Within GGA-PBEsol, SnSi3 (R3m) is found to have an elastic stiffness constant C<sub>44</sub> of 40.91 GPa, a ν<sub>VRH</sub> of 0.248, a Vickers hardness (empirical model) of 6.741 GPa, a polycrystalline longitudinal elastic wave velocity v<sub>l</sub> of 6.075 km/s, a transverse acoustic velocity v<sub>T</sub> in polycrystalline form of 3.515 km/s and a θ<sub>D</sub> from the mean sound velocity of 406.6 K.
Within GGA-PBEsol, CdHgTe<sub>2</sub> (R3m) is found to have an elastic stiffness constant C<sub>44</sub> of 11.95 GPa, a ν<sub>VRH</sub> of 0.352, a polycrystalline longitudinal elastic wave velocity v<sub>l</sub> of 2.975 km/s, a transverse acoustic velocity v<sub>T</sub> in polycrystalline form of 1.422 km/s and a θ<sub>D</sub> from the mean sound velocity of 146.2 K.
hexagonal MgB<sub>2</sub> was studied in PET-OMAD-S (machine-learned potential), where its elastic stiffness constant C<sub>44</sub> equals 67.90 GPa, its ν<sub>VRH</sub> equals 0.185, its polycrystalline longitudinal elastic wave velocity v<sub>l</sub> equals 10.84 km/s, its transverse acoustic velocity v<sub>T</sub> in polycrystalline form equals 6.740 km/s and its θ<sub>D</sub> from the mean sound velocity equals 1045 K. Experiment gives it a Poisson's ratio of 0.181 (ceramic, resonant ultrasound spectroscopy) and a Debye temperature of 750 K (calorimetric, from zero-field background analysis, specific heat).
Cu2ScGaO4 (R-3m) (1 + 1 superlattice) was studied in MACE-MPA-0 (machine-learned potential), where its elastic stiffness constant C<sub>44</sub> equals 25.73 GPa, its ν<sub>VRH</sub> equals 0.344, its polycrystalline longitudinal elastic wave velocity v<sub>l</sub> equals 6.123 km/s, its transverse acoustic velocity v<sub>T</sub> in polycrystalline form equals 2.984 km/s and its θ<sub>D</sub> from the mean sound velocity equals 431.0 K.
4H-Ge (P63/mmc) (started as P63/mmc) was studied in GGA-PBEsol, where its elastic stiffness constant C<sub>44</sub> equals 39.10 GPa, its energy relative to the lonsdaleite phase equals -7.49 meV/atom, its ν<sub>VRH</sub> equals 0.219, its Vickers hardness (empirical model) equals 6.870 GPa, its polycrystalline longitudinal elastic wave velocity v<sub>l</sub> equals 4.885 km/s and its transverse acoustic velocity v<sub>T</sub> in polycrystalline form equals 2.931 km/s. Measurements on Ge (Fd-3m) find a Poisson's ratio of 0.28, a longitudinal speed of sound of 5400 m/s (low frequency) and a transverse speed of sound of 3.18 km/s (298 K, quasi-isotropic). Measurements on Ge (diamond, Fd-3m) find a Knoop hardness of 800 kgf/mm² (298 K).
Within PET-OMAD-S (machine-learned potential), GaAlN<sub>2</sub> (P4/mmm) is found to have an elastic stiffness constant C<sub>44</sub> of 235.6 GPa, a ν<sub>VRH</sub> of 0.201, a polycrystalline longitudinal elastic wave velocity v<sub>l</sub> of 8.852 km/s, a transverse acoustic velocity v<sub>T</sub> in polycrystalline form of 5.415 km/s and a θ<sub>D</sub> from the mean sound velocity of 859.8 K.
Within PET-MAD-S 1.6 (machine-learned potential), TaNbSi<sub>2</sub> (P-6m2) (remark: doubtful: the cell is unstable against strain in DFT) is found to have an elastic stiffness constant C<sub>44</sub> of 12.46 GPa and a ν<sub>VRH</sub> of 0.339.
Within PET-OMAD-S (machine-learned potential), NbIr (P4/mmm) is found to have an elastic stiffness constant C<sub>44</sub> of 119.6 GPa, a ν<sub>VRH</sub> of 0.337, a polycrystalline longitudinal elastic wave velocity v<sub>l</sub> of 4.975 km/s, a transverse acoustic velocity v<sub>T</sub> in polycrystalline form of 2.468 km/s and a θ<sub>D</sub> from the mean sound velocity of 330.3 K.